Computed values

* Sc4Ir2Zn in C2/m: LDA average DOS within approximately ±0.4 eV of the Fermi level 0.716 states/eV per atom
* ScFe8Al3 in P3m1, In-for-Al substitution (next to 4 Al and 12 Fe), 1 in every 9 substituted: r²SCAN+rVV10 average DOS within approximately ±0.4 eV of the Fermi level 0.661 states/eV per atom, near-E_F spin polarization -30.75 %, total magnetization of the cell 54.7 μB, maximum spin magnetic moment on a single atom 2.569 μB
* Rh2CuNiAl2 in Fmm2: HSE06 average DOS within approximately ±0.4 eV of the Fermi level 0.355 states/eV per atom
* La2NiO4 in Cmce: PBEsol average DOS within approximately ±0.4 eV of the Fermi level 0.272 states/eV per atom, near-E_F spin polarization -43.64 %, maximum spin magnetic moment on a single atom 0.418 μB [measured: ordered moment = 1.7 μB (for Ni, roughly, by neutron diffraction)]
* Cu2Al3 in P-3m1, Fe-for-Cu substitution, 1 in every 12 substituted: HSE06 average DOS within approximately ±0.4 eV of the Fermi level 0.200 states/eV per atom
* HfTa2MoC4 in I-4m2: LDA average DOS within approximately ±0.4 eV of the Fermi level 0.383 states/eV per atom
* RbTi5Se8 in C2/m, neutral Se vacancy (site 3 of 4), 28-atom cell: LDA average DOS within approximately ±0.4 eV of the Fermi level 0.777 states/eV per atom
* Pt7Al in Fm-3m, neutral Pt vacancy (next to 2 Al and 10 Pt), 32-atom cell: SOGGA average DOS within approximately ±0.4 eV of the Fermi level 0.957 states/eV per atom
* Mg3La3AuIn2 in P31m: PBEsol average DOS within approximately ±0.4 eV of the Fermi level 0.837 states/eV per atom
* HfZrCS in P-3m1, Br-for-S substitution, 1 in every 8 substituted: r²SCAN average DOS within approximately ±0.4 eV of the Fermi level 0.248 states/eV per atom
* AlInB2Sb3As in Cm: r²SCAN+rVV10 average DOS within approximately ±0.4 eV of the Fermi level 0.129 states/eV per atom, alloy formation enthalpy from the P3m1 parent compounds In2B2Sb3As and Al2B2Sb3As 2.901 meV/atom
* Ba3MnN3 in P6_3/m: r²SCAN average DOS within approximately ±0.4 eV of the Fermi level 0.392 states/eV per atom, near-E_F spin polarization 56.85 %, maximum spin magnetic moment on a single atom 1.222 μB
* Sc3SiS2 in C2/m, Ti-for-Sc substitution (site 1 of 2), 1 in every 15 substituted: LDA average DOS within approximately ±0.4 eV of the Fermi level 0.387 states/eV per atom
* GdCu2O4 in I4_1/a, neutral Gd vacancy, periodic cell with 28 atoms: HSE06 average DOS within approximately ±0.4 eV of the Fermi level 0.080 states/eV per atom, near-E_F spin polarization 87.59 %, total magnetization of the cell 22 μB, maximum spin magnetic moment on a single atom 6.954 μB
* Ti3Pt2Ga in P4/mmm, neutral Pt vacancy, periodic cell with 24 atoms: r²SCAN average DOS within approximately ±0.4 eV of the Fermi level 0.944 states/eV per atom
* Mg2Rh6C in Fm-3m, P-for-C substitution, 1 in every 4 substituted: r²SCAN average DOS within approximately ±0.4 eV of the Fermi level 0.750 states/eV per atom
* ZrTi2VS8 in P-1, neutral S vacancy (site 3 of 4), periodic cell with 36 atoms: PBEsol average DOS within approximately ±0.4 eV of the Fermi level 0.455 states/eV per atom, near-E_F spin polarization 44.17 %, total magnetization of the cell 4.291 μB, maximum spin magnetic moment on a single atom 1.133 μB
* La2Pd3RuGe4 in P-4m2: HSE12s average DOS within approximately ±0.4 eV of the Fermi level 0.364 states/eV per atom
* LaOs2Ga2C in P4/mmm: PBEsol average DOS within approximately ±0.4 eV of the Fermi level 0.478 states/eV per atom
* Ti4GaC2Se in P-6m2, Zr-for-Ti substitution (site 2 of 2), 1 in every 16 substituted: PBEsol average DOS within approximately ±0.4 eV of the Fermi level 0.335 states/eV per atom
* Mg4LaZn in Pmma: r²SCAN average DOS within approximately ±0.4 eV of the Fermi level 0.507 states/eV per atom
* Nb2W2CN3 in P3m1, Bi-for-W substitution (site 1 of 4), doped with 25% bismuth: HSE06 average DOS within approximately ±0.4 eV of the Fermi level 0.195 states/eV per atom
* Hf3Cu4Si4 in Immm: r²SCAN average DOS within approximately ±0.4 eV of the Fermi level 0.365 states/eV per atom
* Ba2Pd3Ga4Sn in C222, neutral Pd vacancy (5-fold site), periodic cell with 30 atoms: r²SCAN+SOC average DOS within approximately ±0.4 eV of the Fermi level 0.492 states/eV per atom
* La2YGaN in P4/mmm: AM05 average DOS within approximately ±0.4 eV of the Fermi level 0.526 states/eV per atom
* Pt2Ni12Si7 in P-6, neutral Pt vacancy (site 1 of 2), periodic cell with 42 atoms: r²SCAN average DOS within approximately ±0.4 eV of the Fermi level 0.425 states/eV per atom
* CaSc4Se5 in C2/m: HSE06 average DOS within approximately ±0.4 eV of the Fermi level 0.369 states/eV per atom
* Fe5Si3 in P63/mcm, V substituting for Fe (8-fold site), 1 in 20: r²SCAN+rVV10 average DOS within approximately ±0.4 eV of the Fermi level 0.681 states/eV per atom, near-E_F spin polarization -55.95 %, total magnetization of the cell 36.71 μB, maximum spin magnetic moment on a single atom 2.369 μB
* Rb2AgBr3Cl in Amm2, neutral Rb vacancy, periodic cell with 28 atoms: HSE06 average DOS within approximately ±0.4 eV of the Fermi level 0.335 states/eV per atom
* Au2InSn3 in P-6m2: rMS-RPBEl average DOS within approximately ±0.4 eV of the Fermi level 0.444 states/eV per atom
* ZrTiCoNiGe2 in Pm: r²SCAN+rVV10 average DOS within approximately ±0.4 eV of the Fermi level 0.664 states/eV per atom, alloy formation enthalpy from the Pmc21 parent compounds Zr2CoNiGe2 and Ti2CoNiGe2 16.73 meV/atom
* Hf5In in P4/mmm, Sc-for-Hf substitution (site 3 of 3), 1 in every 20 substituted: r²SCAN+SOC average DOS within approximately ±0.4 eV of the Fermi level 0.976 states/eV per atom